Computed values

BaPt (P6_3/mmc), pH: 1
functional: a Pourbaix diagram (r²SCAN, with tabulated energies of ions and oxides)
ΔG_pbx (pH 1, 0.8 V): 2.93 eV atom⁻¹
fraction of non-O, non-H atoms dissolved or released as gas at pH 1 and 0.8 V: 50 %
Pilling–Bedworth ratio for the O-containing solids formed at pH 1 and 0.8 V: 0.0